{"compound": "Sc2TeS2", "space_group": "Cc, No. 9", "method": "PET-OMAD-S (machine-learned potential)", "bulk modulus [GPa]": 53}
{"compound": "ZrWFe2", "space_group": "P4/mmm", "method": "EAM (force field)", "elastic constant C44 [GPa]": 101.1, "Poisson's ratio (Hill average)": 0.302, "longitudinal speed of sound in a polycrystal [km/s]": 5.201, "transverse speed of sound in a polycrystal [km/s]": 2.769, "elastic Debye temperature [K]": 379.0}
{"compound": "rhombohedral BN", "system": "at 4.5 GPa", "method": "LDA", "calculated smallest direct gap [eV]": 4.626, "expt.": "BN (hexagonal (layered), P63/mmc): smallest direct gap = 6.42 eV (film, 300 K, photocurrent excitation spectroscopy)"}
{"compound": "BaPdZn2Sn", "space_group": "Imm2", "system": "at 2 GPa", "method": "PBEsol", "remark": "without LO-TO splitting", "top optical phonon [cm⁻¹]": 188}
{"compound": "Mo2Ru2CoIrSi6", "space_group": "Fmm2", "system": "+3.6% shear strain between [010] and [001]", "method": "r²SCAN", "remark": "without LO-TO splitting", "top optical phonon [cm⁻¹]": 383}
{"compound": "zincblende MgTe", "system": "-1% isotropic strain within the (111) plane", "method": "PET-OMAD-S (machine-learned potential)", "energy relative to the unstrained cell [meV/atom]": 1.124, "mean in-plane stress, positive in tension [GPa]": -0.545}
{"compound": "ordered Mg0.5Cd0.5Te0.25S0.75", "space_group": "Cm, No. 8", "method": "r²SCAN", "mean electron mass [electron masses]": 0.21}
{"compound": "SrHg3Ga", "space_group": "I4mm", "method": "r2SCAN+D3(BJ)", "volume [Å³ per atom]": 24.8}